DFT results

With DFT (LDA), we obtain for cubic gallium nitride(1 1 0) (8.0 Å thick layer) an ionization energy of 6.0 eV. As measured, GaN (P63mc) has an ionisation energy of 7.5 eV (p-type; sum of electron affinity and band gap).
With SCAN, we obtain for InGaPAs(112̄0) [R3m] (10.3 Å thick layer) (remark: doubtful: it includes the strain energy of another functional's geometry) a surface energy of 0.6 J/m².
Calculations on Zn₂SnGeO₆ [R3] with MS2 (remark: doubtful: it includes the strain energy of another functional's geometry) yield an energy of mixing from ZnGeO3 and ZnSnO3 in the R-3 structure of 9.365 meV/atom.
Calculations on Al₂InGa₅As₈ [Cm] with MACE-MPA-0 (machine-learned potential) yield a bulk modulus of 66 GPa.
Calculations on a neutral Ta vacancy in KTaO3 [Pm-3m] (35-atom cell) with DFT-HSE06 yield a theoretical widest gap near the Fermi level of 1.824 eV, a theoretical gap between filled and empty levels of 0.000 eV, a net spin moment of the cell of 5 μB and a largest spin moment on one atom of 0.604 μB. As measured, undoped KTaO3 (perovskite, Pm-3m) has a band gap of 3.5 eV.
With DFT-PBEsol, we obtain for the neutral point defect Va_Li (next to 4 Ga and 4 Li) in Li₂RhGa [F4̄3m] (32 atoms/cell) a density of states within about 0.4 eV of the Fermi level of 0.330 states/eV per atom.
Calculations on Ba3SrF4Cl4 [I4mm] with SevenNet-l3i5+D3(BJ) (machine-learned potential) yield a bulk modulus of 44 GPa.
Calculations on an atomically thin sheet of CuCrBr₄ [P2/m] (2-layer slab) with rVV10 yield a density of states within about 0.2 eV of the Fermi level of 0.507 states/eV per atom, a spin polarisation near the Fermi level of 87.54 % and a largest spin moment on one atom of 2.857 μB.
Calculations on Hg substituting for In in Y2Sc2InN5 [R3m] (1 in 4) with DFT-r2SCAN yield a lattice constant a of 3.349 Å, a lattice constant c of 40.34 Å, a mean distance from the doped site to its 6 nearest neighbours of 2.447 Å and a change in volume per atom of 0.693 %.
Calculations on YScTa₂O₈ [P1] with DFT-PBEsol yield an electron effective mass of 2.04 electron masses.
Calculations on BaSrNiWO₆ [F4̄3m] with DFT-PBE yield a volume of 13 Å³ per atom.
Calculations on periclase (magnesium oxide) with PW91 yield a volume of 10 Å³ per atom. Experiment gives MgO (Fm-3m) a volume of 9.34 Å³/atom (diffraction).